Simulation summary

Task: estimate the DFT (PBEsol) result for Au1 Co1 Sn8 in C222.
Answer: near-Fermi-level density of states (DOS, window half-width ≈ 0.2 eV) 0.384 states/eV per atom, Voigt–Reuss–Hill shear modulus 32.16 GPa and isotropic Young's modulus in the Voigt–Reuss–Hill (VRH) scheme 83.32 GPa

Task: estimate the optB88-vdW result for CdI2-type platinum diselenide (ε_biax = +1.6% in the (0001) plane) (remark: doubtful: it relaxed to a cell whose proportions differ from the given one's by over 8%; without LO-TO splitting).
Answer: maximum zone-center phonon frequency (no LO-TO splitting) 211 cm⁻¹

Task: estimate the DFT (PBEsol) result for Ba1 Ca1 Nb2 O6 in P4/mmm (ε_biax = -2% in the (001) plane).
Answer: near-Fermi-level density of states (DOS, window half-width ≈ 0.2 eV) 0.243 states/eV per atom, energy difference ΔE with respect to the unstrained lattice 13.78 meV/atom and average in-plane stress (tensile positive) -8.862 GPa

Q: What does DFT (PBE) give for C6 Si5 Sn1 in P3m1 (-3% uniaxial strain parallel to [11-20]) (remark: doubtful: the gap is so narrow that the bands may be inverted)?
A: The me* is 0.43 mₑ.

Q: What does DFT (r2SCAN) give for C1 Mo1 N1 Nb1 in P3m1?
A: The mean atomic volume is 10.8 Å³ per atom.

Q: What does RPBE give for Co1 Ni1 O2 in R-3m?
A: The near-Fermi-level density of states (DOS, window half-width ≈ 0.2 eV) is 0.720 states/eV per atom, the mean Fermi speed is 1.184 10⁵ m/s, the spin polarisation of the electronic states near the Fermi level is -99.93 % and the largest local magnetic moment (spin contribution) is 2.443 μ_B.

Q: What does DFT (PBE) give for ordered Cd₀.₅Zn₀.₅O in P3m1 (ε_biax = +1.5% in the (0001) plane)?
A: The lowest Γ-point phonon frequency excluding acoustic modes (imaginary reported as negative) is 70.08 cm⁻¹.

Task: estimate the BLYP result for In2 N3 Y1 in C2/c (biaxially strained by -4.5% in the (001) plane, cell otherwise fixed).
Answer: computed minimum direct energy gap 1.579 eV

Q: What does DFT (PBE) give for Ba1 O6 Ru2 Sr1 in Fm-3m?
A: The net magnetization is 0.32 μ_B/atom.

Q: What does rev-vdW-DF2 give for NbMoS2Se2 in P-6m2?
A: The cell parameter a is 3.314 angstrom, the c-axis length is 12.49 angstrom, the mass density is 5.745 g/cm³, the average nearest-neighbor distance is 2.508 angstrom, the shortest Nb nearest-neighbour distance is 2.475 angstrom and the longest Nb–X distance (X = first-shell neighbor) is 2.475 angstrom.

Q: What does DFT (PBEsol) give for CsO in Immm (+3% uniaxial strain along [001])?
A: The low-frequency dielectric constant is 7.8.

Task: estimate the DFT (PBEsol) result for Ga3 Pr1 Pt1 in I-4m2.
Answer: net magnetization 0.43 μ_B/atom

Experiment gives FeB (Pnma) a = 5.51, b = 2.95, c = 4.06 Å (powder, room-temperature XRD, on the paper's own axes). Experiment gives unstrained FeB (Pnma) a density of 6.75 g/cm³.
Q: What does DFT (PBE) give for beta-iron monoboride (ε_biax = +2% in the (001) plane)?
A: The cell parameter a is 5.521 angstrom, the b-axis lattice constant is 3.004 angstrom, the c-axis length is 3.938 angstrom, the mass density is 6.778 g/cm³, the average nearest-neighbor distance is 1.966 angstrom and the shortest B nearest-neighbour distance is 1.808 angstrom.

Task: estimate the DFT (PBEsol) result for La2 O6 Ru1 Ti1 in P4/mmm.
Answer: mean atomic volume 12.0 Å³ per atom

Task: estimate the DFT (r2SCAN) result for ordered Si₀.₅Ge₀.₅ in I-4m2.
Answer: bulk modulus 86 GPa

Q: What does DFT (PBE) give for As5 Ga3 Sb2 in Cm (remark: doubtful: the cells may differ in a second way, such as a distortion that only some of them made, so their differences needn't come from the stated change)?
A: The mean atomic volume is 26.0 Å³ per atom.

Q: What does PBE+D3(BJ) give for InGaAsSb in R3m (+2.4% biaxial strain in the (0001) plane)?
A: The near-Fermi-level density of states (DOS, window half-width ≈ 0.2 eV) is 0.107 states/eV per atom, the energy difference ΔE with respect to the unstrained lattice is 9.225 meV/atom and the average in-plane stress (tensile positive) is 2.085 GPa.

Q: What does DFT (PBEsol) give for Hg1 Mn1 S1 Se1 in R3m (in the CdMnSSe lattice)?
A: The average nearest-neighbor distance is 2.584 angstrom and the ⟨dNN⟩ (Hg site, 6-fold coordination) is 2.873 angstrom.

Q: What does PBE+D3(BJ) give for GeSSe in P3m1?
A: The second-order elastic constant C33 is 33.91 GPa and the second-order elastic constant C44 is 11.11 GPa.

Task: estimate the DFT (PBEsol) result for Ag2 Au3 Pd2 Si3 in P2/m.
Answer: mean atomic volume 16.4 Å³ per atom

Q: What does DFT (r2SCAN) give for CuMg in Pm-3m (+2.25% shear strain between [001] and [110]) (remark: without LO-TO splitting)?
A: The maximum zone-center phonon frequency (no LO-TO splitting) is 253 cm⁻¹.

Task: estimate the DFT (PBEsol) result for FeOsBi2I2 in P2/m (+3% biaxial strain in the (100) plane, other dimensions held).
Answer: near-Fermi-level density of states (DOS, window half-width ≈ 0.2 eV) 0.851 states/eV per atom, spin polarisation of the electronic states near the Fermi level -14.74 %, largest local magnetic moment (spin contribution) 1.800 μ_B, energy difference ΔE with respect to the unstrained lattice 18.68 meV/atom and average in-plane stress (tensile positive) 2.626 GPa

In experiments on unstrained Pt1 Sn4 (Ccce), the volume is 23.39 Å³/atom (diffraction).
Task: estimate the DFT (PBEsol) result for Pt1 Sn4 in Ccce (ε_biax = +1% in the (001) plane).
Answer: mean atomic volume 23.6 Å³ per atom

Q: What does DFT (PBEsol) give for Al2 In1 N6 Sc3 in C2 (-1% uniaxial strain parallel to [001])?
A: The mean atomic volume is 10.4 Å³ per atom.

Task: estimate the HSE06@PBE result for Cl6 Cs1 Li1 Pb2 in P4/mmm (at 1.5 GPa).
Answer: computed band gap 2.80 eV

Q: What does GW (G₀W₀@PBEsol) give for LiBaAs in P-6m2 (-1.2% biaxial strain in the (0001) plane)?
A: The computed minimum direct energy gap is 1.058 eV.

Q: What does DFT (PBEsol) give for N2 Sc1 Y1 in P4/mmm (+2% [110] uniaxial strain, lateral dimensions fixed) (remark: without LO-TO splitting)?
A: The maximum zone-center phonon frequency (no LO-TO splitting) is 521 cm⁻¹.

Q: What does PET-OMAD-S (machine-learned potential) give for NbTi3C4 in Pmmm?
A: The mean atomic volume is 10.2 Å³ per atom.

Task: estimate the DFT (r2SCAN) result for CaIn2Sn in P4/mmm.
Answer: mass density 6.165 g/cm³, average nearest-neighbor distance 3.291 angstrom, cell parameter a 4.654 angstrom, c-axis length 4.829 angstrom and ⟨dNN⟩ (In site, 12-fold coordination) 3.333 angstrom

Task: estimate the PET-OMAD-S (machine-learned potential) result for In4AsPSb2 in Pm (-1% uniaxial strain along [100]).
Answer: mean atomic volume 30.3 Å³ per atom

Q: What does WC give for Ag5Pb2O6 in P-31m (-1% biaxial strain in the (11-20) plane)?
A: The near-Fermi-level density of states (DOS, window half-width ≈ 0.4 eV) is 0.118 states/eV per atom.

Task: estimate the PET-OMat-S+D3(BJ) (machine-learned potential) result for thallium gallium sulfide in P-6m2.
Answer: lowest Γ-point phonon frequency excluding acoustic modes (imaginary reported as negative) 20.15 cm⁻¹